Simulation summary

* wurtzite-stannite Cu2CdGeS4 in Pmn21: optB88-vdW volume 20.4 Å³ per atom; vs expt.: volume 19.85 Å³/atom (diffraction)
* P2S6Sn in R3, #146: LAK lattice constant a 6.109 Å, lattice constant c 20.037 Å; vs expt.: a = 5.999, c = 19.424 Å (layered rhombohedral R3, hexagonal setting)
* α-beryllium chloride in Ibam, #72: r2SCAN+rVV10 cohesive energy 3.86 eV per atom; vs expt.: BeCl2 (phase not stated): cohesive energy 3.6555 eV per atom (298 K, enthalpy of atomisation at 298.15 K)
* CsInTe2 in C2/c, #15: HSEsol computed band gap 2.29 eV; vs expt.: CsInTe2 (I4/mcm): band gap 2.16 eV
* Cs3Cu2I5 in Pnma: vdW-DF3-opt2 computed least direct gap 2.43 eV; vs expt.: band gap 3.8 eV (single crystal)
* β-gallium(II) sulfide in P63/mmc, #194, on the r2SCAN+rVV10 structure: G₀W₀@HSE06 computed band gap 2.95 eV; vs expt.: band gap 2.53 eV
* AlBO4Pb in Pnma, #62: HSEsol elastic constant C33 152 GPa, elastic constant C44 94.9 GPa, elastic constant C66 65.2 GPa
* tetragonal barium peroxide: revPBE formation energy -1.72 eV per atom; vs expt.: formation enthalpy -634.2 kJ/mol, or -2.191 eV/atom (298 K, Kubaschewski thermochemical tables)
* antifluorite beryllium carbide: BEEF-vdW lattice constant a 4.328 Å; vs expt.: a = 4.342 Å (fluorite type)
* NaO4V2 in C2/c, #15: DFT (PBEsol) spin moment of V 0.61 μB
* cubic BAs in F-43m: rev-vdW-DF2 formation energy -0.04 eV per atom
* KTP-type rubidium titanyl phosphate: r2SCAN+rVV10 bulk modulus 93 GPa
* Co2SiTi in Fm-3m, #225: revTPSS spin moment of Co 1.03 μB, spin moment of Ti 0.01 μB
* h-holmium manganite: rev-vdW-DF2 lattice constant a 6.072 Å, lattice constant c 11.463 Å; vs expt.: a = 6.141, c = 11.434 Å (X-ray diffraction)
* GdAl2 in Fd-3m: BEEF-vdW magnetic moment 2.45 μB per atom; vs expt.: saturation moment per atom 2.277 μB (pendulum magnetometer)
* Ni3Sn4 in C2/m, #12: MS2 lattice constant a 12.155 Å, lattice constant b 4.070 Å, lattice constant c 5.234 Å, cell angle β 105.64 degrees; vs expt.: a = 12.214, b = 4.06, c = 5.219 Å (diffraction, on the paper's own axes)